DFT results

When GdNiSn (Pnma) is measured, the volume is 20.76 Å³/atom (diffraction). When GdNiSn intermetallic (P6<sub>3</sub>/mmc, no. 194) is calculated with PET-OMat-S (machine-learned potential), the average volume per atom is 21.2 Å^3/atom. We ran r²SCAN on Zr4CuZnGa2 (R-3m) and found that its E<sub>form</sub> is -0.40 eV per atom. In experiments on FeCo2Ge (Fm-3m), the formation enthalpy is -46.39 kJ/mol (powder, 298 K, high-temperature direct synthesis calorimetry). We ran RPA@PBEsol on Heusler FeCo2Ge (Fm-3m) (remark: doubtful: it includes the strain energy of another functional's geometry) and found that its E<sub>form</sub> is -0.17 eV per atom. When NbSeS (P3m1, no. 156) (1:1 superlattice) is calculated with HSE06+D3(BJ), the computed bandgap energy is 0.00 eV. When Cd<sub>2</sub>HfAlPd<sub>4</sub> intermetallic (P4/nmm, no. 129) (2:2 superlattice) is calculated with HSE, the density of states within about 0.4 eV of the Fermi energy is 0.365 states/eV per atom. We ran PET-OMat-S (machine-learned potential) on CsKGa<sub>2</sub>Pb<sub>2</sub> intermetallic (P4mm, no. 99) and found that its E<sub>form</sub> is -0.14 eV per atom. We ran GGA-PBEsol on RbKH2S2O6 (P-1) (2 + 2 superlattice) and found that its average electron effective mass is 1.41 m₀. When Ta<sub>2</sub>V intermetallic (P4/mmm, no. 123) is calculated with r²SCAN, the average volume per atom is 16.5 Å^3/atom. We ran LDA on an ultrathin sheet of CaMgSbI (bilayer, parallel stacking, I over Sb) and found that its E<sub>vac</sub> − E<sub>VBM</sub> is 5.52 eV. We ran HSE on TiRhCu2Ni2 (Imm2) (1 + 1 superlattice) (remark: doubtful: the average over energy may be far from the value at the Fermi level itself, and can even change the other way) and found that its density of states within about 0.4 eV of the Fermi energy is 0.491 states/eV per atom. We ran LDA on Ag2In2SeSTe2 (R3m) (1 + 1 superlattice) and found that its computed bandgap energy is 0.00 eV. When PdTeSe (P3m1, no. 156) (1:1 superlattice) is calculated with r²SCAN+D3(BJ), the average volume per atom is 21.9 Å^3/atom. When TiNbNi<sub>2</sub>Cu<sub>2</sub> intermetallic (P-3m1, no. 164) is calculated with RPA@r²SCAN, the E<sub>form</sub> is -0.11 eV per atom. In the lab, CuAlBr4 (P-42c) shows a volume of 29.04 Å³/atom (293 K, diffraction). We ran GGA-PBEsol on CuAlBr<sub>4</sub> (copper(I) tetrabromoaluminate) (I-4, no. 82) and found that its average volume per atom is 28.6 Å^3/atom. We ran SevenNet-l3i5 (machine-learned potential) on IrCo<sub>4</sub> intermetallic (I4/m, no. 87) and found that its G<sub>Hill</sub> is 101.6 GPa, its Hill Young's modulus E<sub>H</sub> is 264.2 GPa, its C11 is 321.9 GPa, its C12 is 132.6 GPa, its C13 is 199.5 GPa and its C33 is 278.9 GPa. We ran HSE on FeCoSi (Pnma) (remark: doubtful: it relaxed to a cell whose proportions differ from the given one's by over 8%) and found that its average volume per atom is 11.6 Å^3/atom.